Computed values

We ran PET-OMat-S (machine-learned potential) on W3Ti (space group Cmcm) and found that its atomic volume is 16.0 Å³ per atom.
When Mo2W2Se7S (space group P1) is calculated with r2SCAN+rVV10, the atomic volume is 20.4 Å³ per atom.
When Cr3Si-type RhNb3 (uniaxially strained by +1% along [110]) is calculated with optPBE-vdW, the atomic volume is 17.3 Å³ per atom. When unstrained RhNb3 (Pm-3n) is measured, the volume is 16.73 Å³/atom (diffraction).
When Al4PAs2Sb (space group R3m) (external pressure of 6 GPa) is calculated with DFT (r2SCAN), the atomic volume is 22.2 Å³ per atom.
When CdNa2Cl4 (space group Cmmm) is calculated with DFT (LDA), the atomic volume is 22.4 Å³ per atom.
We ran hybrid DFT (HSE06) on PbTa2 (space group I4/mmm) and found that its atomic volume is 19.6 Å³ per atom.
When NbTiN2 (space group Pmma) is calculated with hybrid DFT (HSE06), the atomic volume is 9.9 Å³ per atom.
When GaCo2Y3 (space group P4/mmm) is calculated with SevenNet-l3i5 (machine-learned potential), the atomic volume is 20.2 Å³ per atom.
When ordered Pd2Ge0.5Si0.5 (space group P4mm) is calculated with hybrid DFT (HSE06), the atomic volume is 14.9 Å³ per atom.
When Ni2DyO6 (space group P-31m) is calculated with DFT-PBEsol, the atomic volume is 10.5 Å³ per atom.
We ran rev-vdW-DF2 on In4CuRh3 (space group P4/mmm) and found that its atomic volume is 16.7 Å³ per atom.
We ran DFT-PBEsol on ordered Sc0.75Al0.25N (space group R-3m) and found that its atomic volume is 10.4 Å³ per atom.
When ordered In0.25Ga0.75P (space group P3m1) (under biaxial strain of -3.6% in the (10-10) plane) is calculated with DFT-PBEsol, the atomic volume is 20.4 Å³ per atom.
When Al6P5As (space group Pmm2) is calculated with GFN1-xTB (tight binding), the atomic volume is 21.5 Å³ per atom.
We ran hybrid DFT (HSE06) on GaLaOS2 (space group Pbcm) and found that its atomic volume is 18.4 Å³ per atom.
When ordered Mg0.75Hg0.25S (space group P-43m) (external pressure of 4 GPa) is calculated with PET-MAD-S 1.6 (machine-learned potential), the atomic volume is 22.1 Å³ per atom.
We ran DFT (r2SCAN) on K6OTe2 (space group P-3m1) and found that its atomic volume is 32.7 Å³ per atom.
We ran DFT (r2SCAN) on ordered Ga0.25Al0.75N (space group P-4m2) (under biaxial strain of -2.4% in the (001) plane) and found that its atomic volume is 10.4 Å³ per atom.
We ran MACE-MPA-0 (machine-learned potential) on Cu5Mn (space group Cmmm) and found that its atomic volume is 12.5 Å³ per atom.
When Sc2AsPSe8 (space group P1) is calculated with vdW-DF-cx, the atomic volume is 25.3 Å³ per atom.
We ran DFT (r2SCAN) on Bi2Sc6SbS3 (space group C2/m) (uniaxially strained by +1.6% along [010]) and found that its atomic volume is 21.9 Å³ per atom.
When IrRu2Si3 (space group P4/mmm) is calculated with DFT (LDA), the atomic volume is 12.5 Å³ per atom.
When Ti3ZrN4O2 (space group Amm2) is calculated with DFT (LDA), the atomic volume is 14.5 Å³ per atom.
We ran PET-OMat-S (machine-learned potential) on Al2GaB2P5 (space group R3m) and found that its atomic volume is 17.0 Å³ per atom.